Calculated properties

Formula & Space group & Case & Functional & Remark & Result & experiment \\
\hline
Sr5La & P4/mmm & - & GGA-PBEsol & - & density of states within about 0.2 eV of the Fermi energy 1.390 states/eV per atom; Hill shear modulus 7.71 GPa; VRH Young's modulus 19.65 GPa; second-order elastic constant C11 29.05 GPa; second-order elastic constant C12 1.34 GPa; second-order elastic constant C13 12.71 GPa & - \\
InB2N3 & P63/m & - & r2SCAN+SOC & - & average electron effective mass 0.31 m₀ & - \\
NiVO3 & R-3 & - & r²SCAN & - & heat of formation -2.0 eV/atom & - \\
YTiTa2O8 & I-4 & - & r²SCAN & - & average electron effective mass 3.22 m₀ & - \\
PtCu2Al & P4/mmm & - & LDA & - & heat of formation -0.5 eV/atom & - \\
pyrite IrO2 & - & -1.5% (001) biaxial strain & GGA-PBEsol & - & mean atomic volume 10 Å^3/atom & unstrained IrO2 (P42/mnm): volume = 10.68 Å³/atom (diffraction) \\
Ru4Ni5 & I4/mmm & with the lattice vectors of Ru4Ir5 & GGA-PBEsol & - & second-order elastic constant C13 63.16 GPa; second-order elastic constant C33 221.2 GPa; second-order elastic constant C44 93.11 GPa; maximum site-projected spin moment 0.581 μB; Poisson's ratio (Voigt–Reuss–Hill average) 0.208; longitudinal sound velocity vl (polycrystalline) 4.698 km s⁻¹ & - \\
C2H6Cl5TaTe & Cmc21 & [010]–[001] shear strain: +5.4% & rVV10 & - & strain-induced change in total energy 1.051 meV/atom; stress in shear 0.358 GPa & - \\
C5H5NO3 & Pnma & under 1 GPa & HSE06+D3(BJ) & - & calculated band gap 5.0 eV & - \\
In2Ga2STe5 & Cm & +1.5% (100) biaxial strain & HSE & - & calculated lowest direct bandgap 0.810 eV; strain-induced change in total energy 2.397 meV/atom; direction-averaged in-plane stress σip (positive for tension) 0.799 GPa & - \\
ZrPtS4 & P2/m & uniaxial strain ε = -0.5% along [001] & evGW0@r2SCAN & - & calculated lowest direct bandgap 1.956 eV & - \\
Ba2Au4Zn3Ga & P-4m2 & - & GGA-PBEsol & - & density of states within about 0.2 eV of the Fermi energy 0.453 states/eV per atom & - \\
CrRhPd6 & P4/mmm & -1% (110) biaxial strain & GGA-PBEsol & doubtful & density of states within about 0.4 eV of the Fermi energy 1.450 states/eV per atom; maximum site-projected spin moment 2.753 μB; strain-induced change in total energy 1.976 meV/atom; direction-averaged in-plane stress σip (positive for tension) -2.239 GPa & - \\
RhCu4Al7 & Cmm2 & under 16 GPa & BLYP & - & density of states within about 0.4 eV of the Fermi energy 0.307 states/eV per atom & - \\
RhCuAl4 & C2/m & - & LDA & - & calculated band gap 0.0 eV & - \\
NS3F & Pc & - & r2SCAN+D3(BJ) & - & mean atomic volume 19 Å^3/atom & - \\
Hg3Se2Te & P31m & - & N12 & - & heat of formation -0.2 eV/atom & - \\
Cs2InCl5 & P4/mmm & uniaxial strain ε = +0.5% along [100] & GGA-PBEsol & - & mean atomic volume 35 Å^3/atom & - \\
Ag4AlGa3Te8 & P1 & - & PET-OMAD-S+D3(BJ) (machine-learned potential) & - & mean atomic volume 28 Å^3/atom & - \\
BaLaNS & Pca21 & - & r²SCAN & - & directionally averaged hole effective mass (harmonic mean) 1.855 m₀ & - \\
Mg4SnSiO8 & P3m1 & - & DD-RSH-CAM & - & calculated band gap 6.8 eV & - \\
P2Te3 & C2/m & - & PBEsol+D3(BJ) & - & mean atomic volume 23 Å^3/atom & - \\
trigonal Se & - & uniaxial strain ε = +4.5% along [11-20] & LDA & doubtful: it relaxed to a cell whose proportions differ from the given one's by over 8% & directionally averaged hole effective mass (harmonic mean) 0.177 m₀; strain-induced change in total energy 3.697 meV/atom; σ_uniaxial (tensile > 0) 1.057 GPa & unstrained Se (trigonal, P3121): hole mass = 1.4 m_e (density-of-states) \\
Co3Ga2In2 & R-3m & -0.75% (10-10) biaxial strain & GGA-PBEsol & - & mean atomic volume 15 Å^3/atom & - \\